K2Hg3Se4 (C222) was studied in HSE06, where its formation energy per atom equals -0.60 eV/atom.

NaCaMnF6 (P21, No. 4) was studied in r²SCAN+U+rVV10, where its crystal density equals 3.37 g/cc and its ΔE vs. competing phases equals 57 meV per atom.

Within r²SCAN+rVV10, Sr2CuO2I2 (I4/mmm) is found to have a calculated band gap of 0.55 eV.

Within r²SCAN, YRhSn (P-62m, No. 189) is found to have a volume per atom of 20.9 Å³/atom.

Within r²SCAN, K3Al2F9 (P4/mmm, No. 123) is found to have a net spin moment of 0.00 Bohr magnetons per atom.

LiVTe2 (C2/m, No. 12) (double counting: fixed, kelvin: 600) was studied in PBEsol+DMFT at 600 K with a fixed double counting, paramagnetic, where its gap in the paramagnetic DMFT spectral function equals 0.0 eV, its mass renormalisation factor within DMFT equals 4.4, its DMFT-calculated electronic heat capacity coefficient per f.u. equals 62.8 mJ/(mol K²), its largest long-lived local moment along one axis in paramagnetic DMFT equals 2.4 μB and its largest single-axis instantaneous local moment from dynamical mean-field theory equals 2.73 μB.

Na2B2TeO7 (C2/c) was studied in r²SCAN, where its crystal density equals 4.47 g/cc and its cohesive energy equals 5.03 eV/atom.

Within r²SCAN, NaMgNiH6 (F-43m, No. 216) is found to have a H s component of N(EF) of 0.106 per eV per atom of any kind.

Ti2Co4SnSi (R-3m, No. 166) was studied in PBE, where its anisotropy field Ba (SCF, GGA-PBE) equals 1.1 T, its hardness parameter √(K/(μ_0M_s²)) in self-consistent PBE equals 1.12, its theoretical maximum energy product (self-consistent PBE) equals 41 kJ/m³ and its magnetic polarisation J (μ_0M) from DFT-PBE equals 0.45 T.

LiPO3 (C2/c, No. 15) was studied in DD-r²SCANH, where its calculated band gap equals 10.68 eV.

Within r²SCAN+rVV10, La(CN2)F (Cmcm, No. 63) is found to have a net spin moment of 0.00 Bohr magnetons per atom.

Within r²SCAN, CaReO3 (Pnma) is found to have a maximum local magnetic moment of 1.23 μB, a magnetisation μ0M of 0.00 T and an energy of the lowest non-ferromagnetic order relative to the ferromagnetic state of -361 meV per magnetic atom.

Cs2AuP (Cmcm) was studied in HSE06, where its calculated minimum direct band gap equals 1.43 eV.

Within r²SCAN+U, SrCoO3 (P63/mmc) (remark: the magnetic order is undecided) is found to have a net spin moment of 0.20 Bohr magnetons per atom. In the lab, SrCoO3 (Pm-3m) shows a net moment of 0.5 μB/atom (on a bulk sample).

Within r²SCAN+U, Tb2Mn2O7 pyrochlore (remark: 4f moments left out) is found to have a net spin moment of 0.55 Bohr magnetons per atom.

MgSiF6 (R-3, No. 148) (gap: HSE06, wavelength: 157, thickness: 500) was studied in r²SCAN, where its calculated Kane energy EP of the lowest direct interband transition equals 0.00 eV.

Within r²SCAN, Pt8In2P (P4/mmm) is found to have a formation energy per atom of -0.48 eV/atom.

Na2CaCd3 (P63/mmc, No. 194) was studied in PBE, where its calculated band gap equals 0.00 eV.

MnAuGe (F-43m, No. 216) was studied in r²SCAN, where its maximum local magnetic moment equals 4.15 μB, its magnetisation μ0M equals 0.85 T, its absolute DOS spin polarization at EF equals 35 % and its energy of the lowest non-ferromagnetic order relative to the ferromagnetic state equals 125 meV per magnetic atom.

BaSnTeO6 (P312) was studied in PBE, where its volume per atom equals 16.4 Å³/atom.

Within PBE, Zr4Ga2As3S3 (Cmm2, No. 35) is found to have a calculated band gap of 0.00 eV.

pyrochlore Lu2Ru2O7 was studied in r²SCAN, where its formation energy per atom equals -2.42 eV/atom.

ScReB4 (P6/mmm, No. 191) was studied in r²SCAN, where its volume per atom equals 9.1 Å³/atom.

Within r²SCAN+rVV10, HfAsPS2 (P3m1, No. 156) is found to have a net spin moment of 0.00 Bohr magnetons per atom.

Within r²SCAN, cubic CdO2 (Pa-3) is found to have a bulk modulus of 127 GPa.

MgV2F6 (P2, No. 3) was studied in PBE, where its volume per atom equals 12.0 Å³/atom.

vacancy-ordered double perovskite Cs2WCl6 (Fm-3m, No. 225) was studied in PBE, where its maximum local magnetic moment equals 1.16 μB, its magnetisation μ0M equals 0.08 T, its absolute DOS spin polarization at EF equals 100 % and its energy of the lowest non-ferromagnetic order relative to the ferromagnetic state equals 12 meV per magnetic atom.

K2Ta3Se9 (Cm, No. 8) was studied in r²SCAN, where its volume per atom equals 30.6 Å³/atom.

Within PBE, Hf4V2O11 (C2/m, No. 12) is found to have a net spin moment of 0.00 Bohr magnetons per atom.

Within r²SCAN+U, CsNiF4 (P4/mmm, No. 123) is found to have a crystal density of 4.78 g/cc and a ΔE vs. competing phases of 65 meV per atom.

Ag2NdO4 (I41/a) was studied in PBE, where its formation energy per atom equals -1.27 eV/atom.

La3Y2NiPb3 (P63/mcm, No. 193) was studied in PBE, where its formation energy per atom equals -0.53 eV/atom.